First-principles data

When Cd3HgTl4Cl4 in I-42m ((001)-plane biaxial strain: -1.2%) is calculated with r²SCAN, the unit-cell parameter a is 6.092 Å, the c-axis length is 18.97 Å, the mass density is 7.062 g/cm^3, the avg. NN distance r_NN is 3.020 Å, the minimum distance from Hg to its nearest neighbors is 3.046 Å and the longest Hg bond length in the first coordination shell is 3.046 Å.
We ran MACE-MPA-0 (machine-learned potential) on Nb2Ru in P-3m1 (remark: without LO-TO splitting) and found that its highest-frequency Γ mode without LO–TO splitting is 236 cm-1.
When Zr5MoN6 in P-6m2 is calculated with HSE, the density of states N(E) averaged over approximately E_F ± 0.4 eV is 0.317 states/eV per atom.
When ZrAlGa2 in P4/mmm is calculated with GGA-PBEsol, the stiffness matrix element C13 is 81.01 GPa, the stiffness matrix element C33 is 175.5 GPa, the stiffness matrix element C44 is 57.23 GPa, the Hill-averaged Poisson ratio is 0.312, the longitudinal sound velocity v_l (polycrystalline) is 5.105 km s⁻¹ and the aggregate shear-wave velocity V_S is 2.668 km s⁻¹.
We ran SevenNet-l3i5 (machine-learned potential) on PbHgSe2 in P3m1 (remark: without LO-TO splitting) and found that its highest-frequency Γ mode without LO–TO splitting is 151 cm-1.
We ran r2SCAN+rVV10 on NbReSe2Te2 in P3m1 and found that its spin polarisation of the electronic states near the Fermi level is -12.05 %.
When RbCdIrBr4Cl2 in C2 is calculated with BLYP, the cell volume per atom is 35.7 Å³ per atom.
When ZrAgAl2 in P4/mmm (in the unit cell of ZrCuAl2) is calculated with HISS, the density of states N(E) averaged over approximately E_F ± 0.2 eV is 0.278 states/eV per atom and the average electron speed at the Fermi level is 7.769 10⁵ m/s.
As measured, unstrained Ta2Se (P4/nmm) has a band gap of 0 eV (a metal, no gap). When Ta2Se in P4/nmm ((001)-plane biaxial strain: +2%) is calculated with rVV10, the calculated energy gap is 0.00 eV.
When CoBiTe in Pmn2_1 is calculated with PET-OMat-S (machine-learned potential), the lowest optical phonon frequency at Γ (imaginary shown as negative) is 77.54 cm-1.
When LiLa2AuO2Se2 in P-4m2 (+2.4% biaxial strain in the (001) plane) is calculated with GGA-PBEsol (remark: doubtful), the low-frequency dielectric constant is 24.6.
We ran HSE on Ag2AcScSe4 in P2/m (remark: doubtful) and found that its direction-averaged hole mass m_h (harmonic mean) is 0.314 m₀.
When unstrained Mg2GeO4 (Fd-3m) is measured, the volume is 10.01 Å³/atom (diffraction). When gamma-Mg2GeO4 (+3% strain applied along the [001] axis) is calculated with BLYP, the cell volume per atom is 10.7 Å³ per atom.
We ran SevenNet-0+D3(BJ) (machine-learned potential) on In3GaS2Se4 in P1 and found that its aggregate shear-wave velocity V_S is 1.563 km s⁻¹ and its Debye temperature Θ_D from the average sound velocity is 175.2 K.
When MgYScHfO6 in R3 is calculated with DD-r2SCANH, the calculated lowest direct bandgap is 7.481 eV.
Experiment gives unstrained GeO2 (alpha-quartz type, P3221) a = 4.987, c = 5.652 Å (300 K, diffraction). Experiment gives unstrained GeO2 (hexagonal quartz-like, P3121) a density of 4.28 g/cm³. We ran r²SCAN on alpha-quartz GeO2 ((0001)-plane biaxial strain: -3%) and found that its unit-cell parameter a is 4.839 Å, its c-axis length is 5.754 Å, its mass density is 4.468 g/cm^3, its avg. NN distance r_NN is 1.741 Å, its minimum distance from O to its nearest neighbors is 1.741 Å and its longest O bond length in the first coordination shell is 1.749 Å.